Calculated properties

When the point defect Au_Mg in magnesium hexafluorotitanate (Fm-3m) (1 in 8) is calculated with r2SCAN, the net spin magnetisation per cell is 1 μB and the max. atomic spin moment m_s is 0.661 μB.
When the point defect Si_V× in MgVSiO5 (Cc) (32-atom cell, from the pure elements) is calculated with vdW-DF-cx (remark: doubtful: it includes the strain energy of another functional's geometry), the E_form is -0.35 eV.
We ran LDA on the (001) face of Pt7Ag5 (C2/m) (13.7 Å film) and found that its electronic density of states near the Fermi level (within about 0.2 eV) is 0.656 states/eV per atom.
We ran HSE06 on the (110) face of Nb4Mo (I4/m) (20.6 Å film) and found that its electronic density of states near the Fermi level (within about 0.2 eV) is 0.880 states/eV per atom.
We ran PBEsol on Zn2ZrSn3O10 (Cm) and found that its bulk modulus B is 150 GPa.
We ran HSE06 on the point defect Pb_Sn (next to 10 Nb and 2 Ta) in Ta2Nb10Sn3As (Pmmm) (1 in 6) and found that its electronic density of states near the Fermi level (within about 0.4 eV) is 0.743 states/eV per atom.
When HfNb5C3N3 (P3m1) is calculated with r²SCAN+SOC, the electronic density of states near the Fermi level (within about 0.4 eV) is 0.309 states/eV per atom.
When the (010) face of lithium metaplumbate (C2/c) (4.6 Å film) is calculated with HSEsol, the electron affinity is 3.68 eV.
We ran LDA on the (101) face of CaRuB (P4/nmm) (10.6 Å film) and found that its E_vac − E_F is 3.63 eV.
When the point defect V_Bi× in Ca5Bi3 (P6_3/mcm) (32-atom cell, Ca-rich) is calculated with PBEsol, the E_form is 0.60 eV.
We ran HSE06+D3(BJ) on a neutral Se-on-Mo antisite in TiMoSe4 (Cm) (36-atom cell) and found that its electronic density of states near the Fermi level (within about 0.4 eV) is 0.234 states/eV per atom.
We ran HSE06 on orthorhombic copper zinc silicon selenide and found that its unit-cell parameter a is 7.777 angstrom, its b-axis lattice constant is 6.832 angstrom and its c lattice constant is 6.483 angstrom. Experiment gives Cu2ZnSiSe4 (Pmn21) a = 7.83, b = 6.737, c = 6.449 Å (295 K, X-ray powder diffraction, on the paper's own axes).
When the (001) face of tetragonal cesium superoxide (10.7 Å film) is calculated with r2SCAN, the E_vac − E_F is 4.37 eV.
When the point defect Ge_Al (next to 8 Al and 4 Ta) in TiTaNiAl5 (P4/mmm) (1 in 20) is calculated with r2SCAN, the unit-cell parameter a is 3.785 angstrom, the c lattice constant is 8.447 angstrom, the average bond length at the dopant site (12 nearest neighbors) is 2.834 angstrom and the relative change in volume per atom is 0.033 %.
When H4Mn2P2SO9 (P1) (close pair) is calculated with CHGNet 0.3.0 (machine-learned potential) (remark: not the ground state), the energy change ΔE on forming the pair from isolated defects is 0.101 eV.
When the point defect Hf_Zr× in Hf3Zr3PdSb2 (P31m) (27-atom cell, from the pure elements) is calculated with PBEsol, the E_form is 0.30 eV.
We ran BLYP on the point defect V_Pt× in lanthanum platinum bismuthide (P6_3mc) (54-atom cell, from the pure elements) (remark: doubtful: it includes the strain energy of another functional's geometry) and found that its E_form is 0.28 eV.
We ran r2SCAN on Sr4Ir2Cd3In (Cm) and found that its formation energy from the elements is -0.35 eV per atom.
We ran HSE06 on the point defect V_Ge× (site 4 of 5) in ordered Ge1.25Si1.75C (P1) (32-atom cell, from the pure elements) (remark: doubtful: it includes the strain energy of another functional's geometry) and found that its E_form is 0.50 eV.
When the point defect V_Li× in LiTiIrSi (F-43m) (64-atom cell) is calculated with r2SCAN, the average outward displacement of the defect's nearest neighbors is -0.063 angstrom and the displacement d_max of the most displaced host atom is 0.094 angstrom.
When the (111) face of vacancy-ordered double perovskite cesium tellurium chloride (6.0 Å film) is calculated with optB88-vdW (remark: doubtful: it includes the strain energy of another functional's geometry), the surface energy is 0.18 J m-2.
When the point defect Rb_Ba (site 1 of 2) in Ba4GaTaO8 (Cmmm) (25% Rb) is calculated with r2SCAN, the unit-cell parameter a is 5.718 angstrom, the b-axis lattice constant is 13.51 angstrom, the c lattice constant is 5.740 angstrom, the average bond length at the dopant site (9 nearest neighbors) is 2.874 angstrom and the relative change in volume per atom is 1.008 %.
We ran rVV10 on Cd substituting for Sb in paraelectric SbSI (Pnma) (1 in 8) and found that its energy of substitution is 0.76 eV.
We ran r2SCAN on scandium(III) selenide (Pnma) and found that its volume is 21.3 Å³ per atom.
We ran PBEsol on the point defect V_Ag× in Pd4Ag2Cu3 (C2/m) (36-atom cell) and found that its electronic density of states near the Fermi level (within about 0.4 eV) is 0.639 states/eV per atom.
When the (010) face of Y2NiGe6 (Amm2) (4.0 Å film) is calculated with LDA, the E_vac − E_F is 4.50 eV.
We ran OFR2 on a neutral N vacancy in Ba4Zn4N (I4/mmm) (36-atom cell) and found that its electronic density of states near the Fermi level (within about 0.4 eV) is 0.767 states/eV per atom.
We ran r2SCAN on YInN2 (Pmmm) and found that its ρ is 7.037 g/cm3, its avg. NN distance r_NN is 2.363 angstrom, its unit-cell parameter a is 3.392 angstrom, its b-axis lattice constant is 4.832 angstrom, its c lattice constant is 10.01 angstrom and its average distance between In and its 6 nearest neighbours is 2.375 angstrom.
When the (0001) face of Fr3As (P6_3/mmc) (5.7 Å film) is calculated with HISS, the calculated minimum vertical band gap is 0.640 eV.
When a neutral Te vacancy in NaInSeTe (Cc) (32-atom cell, from the pure elements) is calculated with HSE06 (remark: doubtful: it includes the strain energy of another functional's geometry), the E_form is 1.78 eV.
We ran HSE06 on the (101) face of Zr4AuGe (P4/mcc) (4.2 Å film) (remark: doubtful: it includes the strain energy of another functional's geometry) and found that its surface energy is 1.69 J m-2.
When the point defect Te_i× in Pb3SeTe2 (P-1) (24-atom cell) is calculated with evGW0@PBEsol, the calculated width of the largest electronic gap close to E_F is 0.312 eV and the calculated ε(lowest unoccupied) − ε(highest occupied) is 0.312 eV.